{"formula": "Ba2TiO4", "sg": "P32", "xc": "a learned potential, on a structure that the potential relaxed and DFT didn't", "volume by a learned potential, on a structure that it relaxed and DFT didn't [Å³ per atom]": 18.32, "formation energy by a learned potential, on a structure that it relaxed and DFT didn't [eV per atom]": -3.227, "energy above rivals by a learned potential, on a structure that it relaxed and DFT didn't [meV per atom]": 96, "experiment": "Ba2TiO4 (P21/c): volume 17.61 Å³/atom (diffraction); Ba2TiO4 (monoclinic, P21/c): formation enthalpy -2233.4 kJ/mol, or -3.3068 eV/atom (298 K)"}
{"formula": "MgHf2Ti2Hg4B4", "sg": "P-3m1", "xc": "a learned potential, on a structure that the potential relaxed and DFT didn't", "volume by a learned potential, on a structure that it relaxed and DFT didn't [Å³ per atom]": 15.01, "formation energy by a learned potential, on a structure that it relaxed and DFT didn't [eV per atom]": -0.575, "energy above rivals by a learned potential, on a structure that it relaxed and DFT didn't [meV per atom]": 31}